Calculations on trigonal Li$_5$In$_4$ (P-3m1) (under uniaxial strain of +0.8% in the [11-20] direction) with r2SCAN yield an atomic volume of 19.3 A^3/atom. Calculations on monoclinic SnGeSiTe$_6$ (Cc) with r2SCAN yield an atomic volume of 34.4 A^3/atom. Calculations on monoclinic InScAlN$_3$ (P2$_1$) with PBEsol yield an average Sc-site bond length (4 nearest neighbors) of 2.096 Å. With PBE+D3(BJ), we obtain for monoclinic diphosphorus trisulfide (C2/m) (remark: without LO-TO splitting) a highest optical phonon frequency at Γ of 448 cm⁻¹. Calculations on Al2AsSb (Cm) (Cm order with 44% unlike pairs) with PBE+D3(BJ) (remark: doubtful: it includes the strain energy of another functional's geometry) yield a heat of formation of -0.21 eV atom⁻¹. Calculations on YScLa2O6 (P21/c) with MACE-MPA-0 (machine-learned potential) yield an atomic volume of 14.5 A^3/atom. Calculations on monoclinic LaYCo$_4$P$_4$ (C2/m) ((001) in-plane biaxial strain of -2%) with PBE (remark: doubtful) yield a strain energy of 11.09 meV atom⁻¹. In the lab, GaP0.5As0.5 (alloy, F-43m) shows a smallest direct gap of 2.04 eV (polycrystal, 1e+17 carriers per cm³, 300 K, electroreflectance). Calculations on trigonal Ga$_2$PAs (P3m1) with PBEsol yield a calculated direct band gap of 0.823 eV. In the lab, Ta (P-421m) shows a volume of 18.34 Å³/atom (diffraction). Calculations on cubic tantalum (Fm-3m) with MS2 yield an atomic volume of 18.2 A^3/atom. When ScN (Fm-3m) is measured, the Debye temperature is 721 K. Calculations on ScN (Fm-3m) with LDA yield a ν$_H$ of 0.195, a longitudinal sound velocity v$_l$ (polycrystalline) of 10.15 km/s, a v$_t$ (polycrystal) of 6.251 km/s and a θ$_D$ from the mean sound velocity of 925.9 K. With PBEsol, we obtain for orthorhombic Fe$_2$Co$_2$PdNi$_3$ (Pmm2) a magnetic moment of 1.38 Bohr magnetons per atom. Calculations on rhombohedral Zn$_5$S$_3$Se$_2$ (R3m) (+1.5% shear, axes [0001] and [1-100]) with PBEsol yield a m$_h$* (harmonic average over directions) of 0.327 m_e, a strain energy of 0.383 meV atom⁻¹ and a σ$_{shear}$ of 0.401 GPa.